Simulation summary

With HSE06@PBE, we obtain for 19H-SiC [P3m1] (+1% biaxial strain in the (10-10) plane, other dimensions held) a computed band gap of 2.80 eV. Experimentally, unstrained SiC (6H, P63mc) has a band gap of 3.0 eV (300 K). With TASK, we obtain for ordered PbZr0.5Ti0.5O3 [No. 107] a computed band gap of 3.13 eV. With vdW-DF, we obtain for AuPd [No. 194] a computed band gap of 0.00 eV. Calculations on antifluorite rubidium selenide (biaxial ε_∥ = +2.4%, (110) plane) with r²SCAN+D3(BJ)-ATM yield a computed band gap of 2.15 eV. With HSE06 hybrid DFT, we obtain for ordered ScTe0.5Se0.5 [No. 156] a computed band gap of 0.00 eV. With r²SCAN+D3(BJ), we obtain for In3PAsSb [No. 44] a computed band gap of 0.16 eV. With r2SCAN meta-GGA, we obtain for KInP2S7 [No. 5] (biaxial ε_∥ = +1.5%, (010) plane) a computed band gap of 2.52 eV. With r2SCAN meta-GGA, we obtain for Mg3Cd2Zn3S8 [Cmm2] a computed band gap of 2.75 eV. Calculations on ordered TaW0.5Mo0.5Se4 [No. 25] with r²SCAN+rVV10 yield a computed band gap of 0.00 eV. Calculations on ordered Ga0.5Al0.5N [No. 31] with GW (G0W0 from PBE) yield a computed band gap of 4.36 eV. With GFN1-xTB (tight binding), we obtain for a two-dimensional crystal of ordered W0.5Mo0.5Se2 a computed band gap of 1.64 eV. Calculations on Heusler Ni2MnSn (biaxial ε_∥ = +0.8%, (111) plane) with DFT (PBEsol) yield a computed band gap of 0.00 eV. With HSE06@PBE, we obtain for a two-dimensional crystal of CaSn3O4 (+2% equibiaxial in-plane strain) a computed band gap of 2.79 eV. Calculations on ScVSi2 [No. 31] (+2% (001) biaxial strain, out-of-plane dimension fixed) with PW91 yield a computed band gap of 0.00 eV. Calculations on dicopper oxide [No. 224] with HSE06 hybrid DFT yield a computed band gap of 2.10 eV. When Cu2O (Pn-3m) is measured, the band gap is 2.2 eV (0 K). With GW (G0W0 from PBE), we obtain for ordered Sc0.5Al0.5N [No. 187] (in the InAlN2 lattice) a computed band gap of 2.60 eV. Calculations on Ni4FeRu3 [R-3m] (at 7.5 GPa) with DFT (PBE) yield a computed band gap of 0.00 eV. With DFT-LDA, we obtain for SnGe6Si [P3m1] a computed band gap of 0.00 eV. With HSE06@PBE, we obtain for hexagonal gallium(III) nitride (biaxial ε_∥ = +0.75%, (0001) plane) a computed band gap of 3.13 eV. Measurements on unstrained GaN (P63mc) find a band gap of 3.39 eV (bulk). With r2SCAN meta-GGA, we obtain for Hg6SeTe5 [No. 8] a computed band gap of 0.00 eV. Calculations on Si2CO6 [No. 5] with DFT-LDA yield a computed band gap of 6.27 eV. Calculations on ordered Zr0.5Ti0.5O2 [No. 65] with HSE03 yield a computed band gap of 3.30 eV. Experimentally, Zr0.5Ti0.5O2 (alloy, Pbcn) has a band gap of 3.65 eV (diffuse reflectance at room temperature). Calculations on Hf3Si3N8 [No. 146] (+2.25% [0001] uniaxial strain) with HSE06@PBE yield a computed band gap of 4.00 eV. Calculations on TiW [No. 11] (+1.5% (001) biaxial strain, out-of-plane dimension fixed) with r2SCAN meta-GGA yield a computed band gap of 0.00 eV. With r2SCAN meta-GGA, we obtain for Sn2Ge3Si7 [No. 156] a computed band gap of 0.00 eV. Calculations on ordered Zn0.5Hg0.5I2 [No. 115] with PBE+D3 yield a computed band gap of 1.60 eV. Calculations on ordered TiS0.5SeTe0.5 [No. 156] (+3% (0001) biaxial strain, out-of-plane dimension fixed) with DFT-LDA yield a computed band gap of 0.00 eV. With optB88-vdW, we obtain for 3R-tungsten disulphide [No. 160] (under 1.5 GPa pressure) a computed band gap of 0.94 eV. Experimentally, WS2 (3R, R3m) at ambient pressure has an optical gap of 2.07 eV. With DFT-LDA, we obtain for tetragonal thallium monosulfide [No. 140] a computed band gap of 0.00 eV. When TlS (I4/mcm) is measured, the band gap is 1.1 eV (single crystal). With PBE0@PBE, we obtain for Rb2PbGeO4 [No. 5] a computed band gap of 4.59 eV. With PBE0@PBE, we obtain for ordered Mg0.5Zn0.5Se [No. 160] a computed band gap of 3.37 eV. With PW91, we obtain for ordered Hg0.5Zn0.5Te [No. 156] (remark: doubtful: so small a gap may close between the k-points) a computed band gap of 0.02 eV.